According to LDA, intermetallic Y4AgGa (P4/mmm, #123) has a computed band-gap energy of 0.00 eV. At the SevenNet-l3i5 (machine-learned potential) level, Sc2Pd3Pt (R-3m) (remark: without LO-TO splitting) shows a highest phonon wavenumber at q = 0 (without LO–TO splitting) of 310 cm^-1. At the PBEsol level, As2ZrO5 (Cmc2_1, #36) (remark: doubtful) shows an orientationally averaged effective hole mass (harmonic average) of 1.740 m0. According to r2SCAN, nickel silicide (NiSi) (P4/nmm, #129) (lattice parameters set to PdSi values) has a lowest optical-branch frequency at the BZ center (negative for an imaginary mode) of 111.2 cm^-1. At the N12 level, wolframite InTaO4 (P2/c, #13) (remark: doubtful: it includes the strain energy of another functional's geometry) shows an E_f of -2.34 eV atom⁻¹. At the r2SCAN level, InGa3Sb3As (Pmm2, #25) (-0.75% [100] uniaxial strain) shows an elastic strain energy of 0.416 meV per atom and a σ_uniaxial (tensile > 0) of -0.625 GPa. At the r2SCAN level, potassium gallium fluoride (KGaF3) (P-1, #2) shows a computed band-gap energy of 5.33 eV. At the HSE06 level, Hf2Ta3VC6 (P3m1) shows a V/N of 11.1 A^3/atom. According to MACE-MPA-0 (machine-learned potential), Ga5AlN4Sb2 (Pmm2) has an E_f of -0.19 eV atom⁻¹. According to HSE06, ordered Ge0.75Si0.25 (P-4m2, #115) (at a pressure of 2 GPa) has a computed band-gap energy of 1.04 eV. At the HSE06 level, LiZnAsO4 (I-4, #82) shows a conduction-band effective mass of 0.46 m0. According to HSE06, Au3Pd2In (P-6m2) has a computed band-gap energy of 0.00 eV. Measurements on unstrained CrSi2 (P6222) find a band gap of 0.3 eV (approximate value). According to revM06, chromium silicide (CrSi2) (Fddd, #70) (+3% biaxial strain parallel to (001), zero out-of-plane strain) has a computed band-gap energy of 1.95 eV. According to r2SCAN+D3(BJ)-ATM, Rb2TeCl4I2 (I4/mmm, #139) (at a pressure of 4.5 GPa) has a static ε_r of 9.0. According to rVV10, AlSCl (P3m1, #156) has a lowest optical-branch frequency at the BZ center (negative for an imaginary mode) of 76.45 cm^-1. When unstrained BaNiO3 (P63/mmc) is measured, the volume is 13.20 Å³/atom (diffraction). According to PBEsol, 2H-BaNiO3 (P63/mmc) (+3% biaxial strain in the (0001) plane) has a V/N of 13.6 A^3/atom. According to r2SCAN, intermetallic ZrTiPd (P4/mmm, #123) has an E_f of -0.46 eV atom⁻¹. According to PBEsol, scandium tantalum oxide (ScTaO4) (Cmc2_1, #36) (remark: doubtful) has an orientationally averaged effective hole mass (harmonic average) of 1.463 m0. At the r2SCAN+D3(BJ)-ATM+SOC level, OI2 (I41/amd) shows a D(E) averaged from about 0.4 eV below to about 0.4 eV above E_F of 0.528 states/eV per atom. According to r2SCAN+D3(BJ), Mg2SnS3O (Cm, #8) (remark: doubtful) has a static ε_r of 10.1. According to PBEsol, Ba2Pd2SiGe5 (Amm2, #38) has a density of 7.021 g/cm3, a mean nearest-neighbour (NN) spacing of 2.678 angstrom, an a of 6.384 angstrom, a unit cell dimension b of 6.395 angstrom, a lattice parameter c of 10.18 angstrom and a mean Si–neighbor distance (4 nearest neighbors) of 2.601 angstrom. Measurements on Al2S3 (α, P61) find a band gap of 4.1 eV (300 K). At the HSE06 level, Al2S3 (Imm2) shows a computed band-gap energy of 3.05 eV. According to HSE06, manganese tin selenide (Mn2SnSe4) (Cmmm, #65) (lattice parameters set to Mn2SnS4 values) has a net spin moment of 0.00 Bohr magnetons per atom. According to vdW-DF3-opt2, MgCdZn2O4 (I-42m) has an orientationally averaged effective hole mass (harmonic average) of 0.539 m0. According to HSE06, zirconium telluride (ZrTe) (P4/nmm, #129) has a lowest optical-branch frequency at the BZ center (negative for an imaginary mode) of 54.18 cm^-1. At the PBEsol level, strontium magnesium germanide (SrMgGe) (Pnma, #62) shows a V/N of 25.1 A^3/atom. According to r2SCAN, intermetallic BaAg2Sn3 (P6/mmm, #191) has an a of 6.416 angstrom, a lattice parameter c of 4.551 angstrom, a density of 7.258 g/cm3 and a mean nearest-neighbour (NN) spacing of 3.062 angstrom. At the r2SCAN+rVV10+SOC level, AgPbSeF (P4/nmm, #129) (biaxially strained by -1.5% in the (001) plane) shows an elastic strain energy of 2.559 meV per atom and a mean in-plane stress σ_∥ (positive = tensile) of -1.405 GPa. At the PET-OMat-S (machine-learned potential) level, lanthanum zinc oxide (La2ZnO4) (I4/mmm, #139) shows a V/N of 14.9 A^3/atom. According to PBEsol, rubidium tantalum niobium oxide (Rb4Ta3NbO12) (Im-3m, #229) has a V/N of 13.0 A^3/atom. At the MS0 level, Ca2La4Sn2CN (I4/mmm) shows a D(E) averaged from about 0.2 eV below to about 0.2 eV above E_F of 0.311 states/eV per atom. According to r2SCAN+SOC, W3Mo3Rh2 (P-4m2) has a V/N of 15.3 A^3/atom.